{"formula": "SnNiSb", "sg": "F-43m", "xc": "r2SCAN", "cell volume per atom [Å³/atom]": 21}
{"formula": "RuTiAl", "sg": "I4mm", "xc": "PET-OMat-S (machine-learned potential)", "cell volume per atom [Å³/atom]": 15}
{"formula": "Al3PAs2", "sg": "Imm2", "case": "4 GPa", "xc": "r2SCAN", "cell volume per atom [Å³/atom]": 21}
{"formula": "L12 TaRh3", "sg": "Pm-3m", "case": "+2.4% uniaxial strain along [001]", "xc": "r²SCAN+rVV10", "cell volume per atom [Å³/atom]": 15, "experiment": "unstrained TaRh3 (Pm-3m): volume 14.38 Å³/atom (diffraction)"}
{"formula": "K2SrSiO4", "sg": "I-42m", "xc": "SOGGA11", "cell volume per atom [Å³/atom]": 20}
{"formula": "Lu4NbV3Si4", "sg": "I-42m", "xc": "PBEsol", "cell volume per atom [Å³/atom]": 18}
{"formula": "CaC2-type yttrium dicarbide", "case": "+2% (001) biaxial strain", "xc": "HISS", "cell volume per atom [Å³/atom]": 14, "experiment": "unstrained YC2 (I4/mmm): volume 13.95 Å³/atom (diffraction)"}
{"formula": "HfPbGe2O8", "sg": "Cmmm", "xc": "r2SCAN", "cell volume per atom [Å³/atom]": 11}
{"formula": "YScAlN3", "sg": "C2/m", "xc": "HSE06", "cell volume per atom [Å³/atom]": 11}
{"formula": "2H-copper gallium oxide", "xc": "PBEsol", "cell volume per atom [Å³/atom]": 11, "experiment": "CuGaO2 (R-3m): volume 11.32 Å³/atom (diffraction)"}
{"formula": "Ti2CuPd5", "sg": "I4/mmm", "case": "-1.2% (001) biaxial strain", "xc": "PBEsol", "cell volume per atom [Å³/atom]": 14}
{"formula": "LiYRhBi", "sg": "F-43m", "xc": "LDA", "cell volume per atom [Å³/atom]": 18}